We ran LAK on fluorite-type CoSi2 (Fm-3m) (at 10 GPa) and found that its cell volume per atom is 12.1 Å³/atom. Measurements on CoSi2 (Fm-3m) at ambient pressure find a volume of 12.87 Å³/atom (diffraction).
We ran PBE on Be₄CdS₄Te (R3m) and found that its cell volume per atom is 18.2 Å³/atom.
We ran PBE0@PBE on 3R-MoSSe (R3m) and found that its computed bandgap energy is 1.76 eV. In the lab, MoSSe (P3m1) shows an optical gap of 1.68 eV (film, 1 layer, photoluminescence).
When AuGaO₂ (P4/mmm) is calculated with LDA, the enthalpy of formation is -0.56 eV per atom.
We ran PBEsol on cubic perovskite CsI₃Sn (-0.8% (111) biaxial strain) (remark: doubtful: the gap is so narrow that the bands may be crossed or inverted) and found that its computed bandgap energy is 0.09 eV.
When AlLiLu₄Se₈ (F4̄3m) is calculated with PET-MAD-S 1.6 (machine-learned potential), the lowest optical phonon frequency at Γ (imaginary shown as negative) is 52.00 cm⁻¹.
We ran LDA on Ga2AlSb3 (P3m1) and found that its VRH shear modulus G is 32.07 GPa, its Young's modulus (Voigt–Reuss–Hill average) is 80.80 GPa, its second-order elastic constant C11 is 104.6 GPa, its second-order elastic constant C12 is 34.92 GPa and its second-order elastic constant C13 is 28.67 GPa.
When AsGaInN (R3m) is calculated with PBEsol, the DOS within ~0.2 eV of EF is 0.303 states/eV per atom.
We ran PBE on GeNbSi₇W₃ (I4mm) and found that its enthalpy of formation is -0.32 eV per atom.
When Al₃CuNi (P3m1) (under an applied pressure of 2.5 GPa) is calculated with PBEsol, the cell volume per atom is 13.7 Å³/atom.
When Cu₃Ni₃Sn₂ (Pm) is calculated with MACE-MPA-0 (machine-learned potential), the VRH shear modulus G is 48.19 GPa and the Young's modulus (Voigt–Reuss–Hill average) is 129.2 GPa.
When Mn3Co3Ga2N2 (Pmmm) is calculated with PBEsol, the enthalpy of formation is -0.35 eV per atom.
When Ta2NbMoCo8 (P3m1) (+0.8% uniaxial strain along [0001]) is calculated with PBE, the net magnetization is 0.47 μB per atom.
We ran PBE on LiLaCu4Ge4 (P4mm) and found that its DOS within ~0.2 eV of EF is 0.429 states/eV per atom.
When ordered Zr₀.₅Hf₀.₅O₂ (Cmmm) is calculated with PBE, the computed bandgap energy is 3.59 eV.
When O₅PbS₂ (P2₁/c) (+3% (001) biaxial strain) is calculated with HSE06@PBE, the computed bandgap energy is 4.96 eV.
When BiO₆Sr₂Ta (Pmm2) is calculated with HSE06, the computed bandgap energy is 2.74 eV.
When C₂Sn₃ (Imm2) is calculated with r2SCAN+rVV10 (remark: doubtful: it includes the strain energy of another functional's geometry), the enthalpy of formation is 0.96 eV per atom.
When Ge2Si5 (R3m) is calculated with PBEsol, the computed direct band gap is 0.937 eV.
When GeSiS4 (I-4) is calculated with HSE06, the computed bandgap energy is 3.35 eV.
When Cu2InGaO4 (Pnnm) is calculated with LDA, the computed bandgap energy is 0.40 eV.
We ran MACE-MPA-0 (machine-learned potential) on AsB₃In₃P₅ (P3m1) (+1% [0001] uniaxial strain) and found that its total energy per atom referenced to zero strain is 0.725 meV per atom and its uniaxial stress (+ tensile, − compressive) is 1.209 GPa.
When AlAs₃Ga₂ (I4̄m2) is calculated with MACE-MPA-0+D3(BJ) (machine-learned potential), the energy measured from that of the P4̄m2 ordering with an unlike-pair fraction of 44% is -0.316 meV per atom.
When Al₂Cu (P4/mmm) is calculated with LDA, the cell volume per atom is 15.4 Å³/atom. Measurements on Al2Cu (I4/mcm) find a volume of 14.96 Å³/atom (diffraction).
We ran LDA on ScGeSe2I (I-4m2) (-1.6% biaxial strain in the (001) plane) and found that its cell volume per atom is 28.2 Å³/atom.
We ran PBEsol on half-Heusler YNiBi (F-43m) and found that its VRH Poisson's ratio is 0.244, its longitudinal acoustic velocity (polycrystalline average) is 4.235 km/s, its shear sound speed (polycrystalline) is 2.465 km/s and its Debye characteristic temperature from elastic data is 291.5 K.
We ran PBE on Ta2WMo2 (I4mm) and found that its DOS within ~0.2 eV of EF is 0.500 states/eV per atom.
When WMoSe4 (P-6m2) (-0.8% biaxial strain in the (0001) plane) is calculated with rev-vdW-DF2, the total energy per atom referenced to zero strain is 1.932 meV per atom and the avg. in-plane stress (+ = tension) is -1.800 GPa.
We ran PET-MAD-S 1.6+D3(BJ) (machine-learned potential) on ordered In₀.₅Ga₀.₂₅Al₀.₂₅P (R3m) (+1.2% [112̄0] uniaxial strain) and found that its total energy per atom referenced to zero strain is 0.977 meV per atom and its uniaxial stress (+ tensile, − compressive) is 1.151 GPa.
We ran PBE on PtSi (P2₁3) and found that its cell volume per atom is 15.2 Å³/atom. In experiments on PtSi (Pnma), the volume is 14.79 Å³/atom (diffraction).
When NaSbSeTe (R3m) is calculated with GW (G₀W₀@PBE), the computed direct band gap is 1.704 eV.
We ran PET-OMat-S (machine-learned potential) on WNb (Cmmm) (on the lattice of TaNb) and found that its VRH shear modulus G is 45.53 GPa, its Young's modulus (Voigt–Reuss–Hill average) is 125.9 GPa, its VRH Poisson's ratio is 0.383, its longitudinal acoustic velocity (polycrystalline average) is 4.375 km/s, its shear sound speed (polycrystalline) is 1.904 km/s and its Debye characteristic temperature from elastic data is 243.0 K.